Q: What does PBE give for Ta2MoHg (Fm-3m)?
A: The Fermi-level density of states is 0.306 states/eV per atom and the average Fermi velocity is 2.590 10⁵ m/s.

Task: estimate the RPBE result for zinc-blende GaP (F-43m).
Answer: cell volume per atom 21.4 Å3/atom
When GaP (F-43m) is measured, the volume is 20.24 Å³/atom (diffraction).

Task: estimate the HSE06@PBE result for SrAl$_2$ZrO$_6$ (P4/mmm, No. 123).
Answer: computed minimum direct energy gap 4.331 eV

Q: What does PBEsol give for SrZrNi4P4 (C2/m) (remark: without LO-TO splitting)?
A: The highest optical phonon frequency at Γ is 418 1/cm.

Task: estimate the r2SCAN result for CoCu (P-6m2).
Answer: net spin moment 0.91 μ_B/atom

Task: estimate the PBE result for Na$_4$B$_2$O$_5$ (C2/c, No. 15) (under biaxial strain of +1% in the (100) plane).
Answer: computed electronic band gap 3.60 eV

Q: What does PBE give for YCo4Ni (P-6m2)?
A: The N(E) within ~0.2 eV of E$_F$ is 1.407 states/eV per atom, the spin polarization ratio near the Fermi energy is -75.66 % and the largest on-site spin moment is 1.517 Bohr magnetons.

Task: estimate the PBE result for cubic LaFeO$_3$ (under an applied pressure of 2 GPa).
Answer: cell length a 3.851 Å, D$_{calc}$ 7.057 g/cc, average nearest-neighbor distance ⟨d$_{NN}$⟩ 2.085 Å, shortest Fe–X distance (X in the first shell) 1.926 Å, distance from Fe to its farthest first-shell neighbor 1.926 Å and ΔV/V$_0$ -1.370 %
As measured, LaFeO3 (perovskite, Pnma) at ambient pressure has a density of 6.631 g/cm³ (from unit-cell volume).

Task: estimate the r2SCAN result for NaSb (F-43m).
Answer: ΔE$_f$ 0.60 eV per atom
When NaSb (P21/c) is measured, the formation enthalpy is -66.2 kJ/mol, or -0.343 eV per atom (at 298 K).

Q: What does LDA give for Ga$_3$AlAs$_4$ (Cm, No. 8)?
A: The As-site bond length averaged over the 4 nearest neighbours is 2.432 Å.

Q: What does MACE-MPA-0 (machine-learned potential) give for Sr$_2$GaSbO$_6$ (P4/mmm, No. 123)?
A: The lowest zone-center optical phonon frequency (negative if imaginary) is 81.18 1/cm.

Task: estimate the HSE06@PBE result for CsNiCl3-type CsCdBr$_3$ (-1% axial strain in the [11-20] direction).
Answer: computed electronic band gap 3.95 eV
When unstrained CsCdBr3 (P63/mmc) is measured, the optical gap is 4.1 eV (experimental value quoted from earlier work).

Task: estimate the HSE06 result for CsRbAgSbCl$_6$ (F-43m, No. 216).
Answer: computed electronic band gap 2.17 eV

Q: What does PBEsol give for InMn$_2$AlSn$_2$ (P4mm, No. 99) (without spin polarization) (remark: doubtful: it includes the strain energy of another functional's geometry)?
A: The total energy relative to the ferromagnetically initialized calculation is 282.3 meV per Mn atom.

Task: estimate the PBE+D2 result for B1 AlN (under biaxial strain of +1.6% in the (111) plane).
Answer: strain-induced change in total energy 8.847 meV atom⁻¹ and mean biaxial stress (tension positive) 10.48 GPa

Q: What does PBE+D3(BJ) give for In4TeSeS2 (R3m, #160)?
A: The cell length a is 4.030 Å, the lattice parameter c is 49.35 Å, the D$_{calc}$ is 5.239 g/cc and the average nearest-neighbor distance ⟨d$_{NN}$⟩ is 2.648 Å.